Compound & Symmetry & Case & Theory & Remark & Result & observed \\
\hline
Au & No. 225 & substitutional Ga (Ga$_\text{Au}$), doped with 12.5% gallium & DFT-PBEsol & doubtful: the k-mesh, or the interpolation on it, may be too coarse & density of states within about 0.4 eV of the Fermi level 0.328 states/eV per atom & - \\
Ga$_{5}$AlAs$_{6}$ & No. 156 & neutral antisite As on the Ga sublattice (As$_\text{Ga}$) (site 4 of 5), supercell size: 36 atoms & DFT-PBEsol & - & calculated gap between filled and empty levels 0.000 eV & - \\
Ta$_{2}$NbN$_{3}$(10$\bar{1}$0) surface & No. 189 & 13.5 Å thick film & DFT-PBE & - & density of states within about 0.2 eV of the Fermi level 0.395 states/eV per atom & - \\
InGaN$_{2}$(010) surface & No. 8 & 8.4 Å thick film & DFT-PBEsol & - & calculated smallest direct gap 0.783 eV & In0.5Ga0.5N (alloy, wurtzite, P63mc): band gap = 1.75 eV (film, 295 K, optical absorption) \\
pyrite-type GeO$_{2}$ & - & - & DFT-HSE06 & - & calculated widest gap near the Fermi level 2.428 eV; calculated gap between filled and empty levels 2.428 eV & GeO2 (rutile, P42/mnm): band gap = 4.68 eV (10 K, optical absorption) \\
wurtzite AlN & No. 186 & - & MACE-MPA-0 (machine-learned potential) & - & volume 10.7 Å³/atom & volume = 10.43 Å³/atom (diffraction) \\
WZ GaAs & - & - & HSE06@PBE & - & calculated band gap 0.75 eV & GaAs (phase not stated): band gap = 1.4 eV (direct, absorption edge) \\
CdSnO$_{3}$ & - & film, in (0001) orientation,, thickness: approx. 15 Å, indexing: ordered cell, substitution: Mg for outermost Cd & WC & - & ionization energy 6.19 eV & - \\
TaNbC$_{2}$ & No. 187 & - & DFT-PBEsol & - & density of states within about 0.2 eV of the Fermi level 0.816 states/eV per atom; mean Fermi velocity 3.563 10⁵ m/s; shear modulus (Hill average) 125.8 GPa; Young's modulus (Hill average) 330.9 GPa; elastic constant C11 506.7 GPa; elastic constant C12 178.4 GPa & - \\
MoS$_{2}$ & - & 2D slab & HSEsol & - & calculated band gap 2.16 eV & - \\
MgZnS$_{2}$ & No. 115 & - & DFT-PBE & - & static permittivity 8.0 & - \\
InTe(001) surface & No. 225 & 12.6 Å thick film & PW91 & - & work function 4.38 eV & - \\
NiZn & - & (110) film, about 8 Å thick, with Hg for the outermost Zn & DFT-PBEsol & - & calculated band gap 0.00 eV & - \\
6R-TaS$_{2}$ & - & P atom occupying a S lattice site (P$_\text{S}$) (site 4 of 4), 1-in-16 replacement & r²SCAN+rVV10 & - & lattice constant a 3.350 Å; lattice constant c 35.66 Å; mean distance from the doped site to its 3 nearest neighbours 2.454 Å; change in volume per atom -0.497 % & - \\
Ge$_{2}$SiC & No. 160 & Ga atom occupying a Si lattice site (Ga$_\text{Si}$), 1-in-7 replacement & DFT (LDA) & - & density of states within about 0.4 eV of the Fermi level 0.167 states/eV per atom & - \\
ZrTiC$_{2}$(010) surface & No. 59 & 4.5 Å thick film & DFT-PBEsol & - & work function 3.39 eV & - \\
Na$_{6}$O$_{2}$BrCl & No. 225 & - & DFT-PBE & - & mean electron mass 0.33 m_e & - \\
MgCd$_{3}$Zn$_{2}$O$_{6}$ & No. 156 & - & PBE0 & - & calculated widest gap near the Fermi level 1.647 eV; calculated gap between filled and empty levels 1.647 eV & - \\
Hg$_{2}$MgSTe$_{2}$(100) surface & No. 44 & 8.9 Å thick film & DFT-HSE06 & - & electron affinity 4.39 eV & - \\
CoNiB2 & Pmn21 & - & MACE-MPA-0 (machine-learned potential) & without LO-TO splitting & top optical phonon 678 cm-1 & - \\
orthorhombic tridymite (SiO2) & C2221 & (110) surface, 8.8 Å film & HSE06@PBE & - & electron affinity 4.04 eV & SiO2 (amorphous): electron affinity = 0.9 eV (298 K) \\
Zr$_{4}$SeS$_{7}$ & - & 2D slab & HSE06@PBE & - & calculated band gap 2.05 eV & - \\
Sc$_{2}$O$_{3}$ & No. 167 & - & MACE-MPA-0 (machine-learned potential) & - & shear modulus (Hill average) 83.25 GPa; Young's modulus (Hill average) 213.5 GPa; elastic constant C11 299.1 GPa; elastic constant C12 133.4 GPa; elastic constant C13 97.60 GPa; elastic constant C33 234.1 GPa & Sc2O3 (Ia-3): shear modulus = 90.52 GPa (sonic resonance); Sc2O3 (cubic, Ia-3): Young's modulus = 220 GPa (293 K) \\
Cd₃TeSSe & Cm, No. 8 & - & DFT-r2SCAN & - & mean electron mass 0.11 m_e & - \\
rhombohedral WS$_{2}$ & - & - & GW (G0W0@PBE) & - & calculated band gap 1.41 eV & optical gap = 2.07 eV (3R) \\
LaPb3 & P4/mmm & neutral La vacancy, under +1% of biaxial strain in the (001) plane, 32-atom cell, La-rich & DFT-PBEsol & - & defect formation energy 2.43 eV & - \\
MoNi(110) surface & No. 123 & 7.4 Å thick film & DFT-PBE & - & density of states within about 0.2 eV of the Fermi level 1.065 states/eV per atom & - \\
PdNiSi$_{2}$(010) surface & No. 26 & 11.9 Å thick film & MACE-MPA-0 (machine-learned potential) & - & surface energy 1.66 J/m2 & - \\
W$_{4}$S$_{7}$Se & No. 156 & Cl atom occupying a S lattice site (Cl$_\text{S}$) (site 2 of 7), doped with 14.3% chlorine & PBE+D3(BJ) & - & lattice constant a 3.160 Å; lattice constant c 24.82 Å; mean distance from the doped site to its 3 nearest neighbours 2.578 Å; change in volume per atom 0.995 % & - \\
wurtzite CdTe & P63mc & (11-20) surface, 11.7 Å film & HSE06@PBE & - & ionization energy 5.80 eV & CdTe (F-43m): ionisation energy = 5.9 eV (photoemission threshold) \\
In2GeSiO7 & Cm & - & DFT-HSE06 & - & calculated band gap 4.25 eV & - \\
Co$_{4}$SiGe$_{3}$ & No. 146 & Ga atom occupying a Si lattice site (Ga$_\text{Si}$), 1-in-4 replacement & DFT-PBE & - & substitution energy 0.44 eV & - \\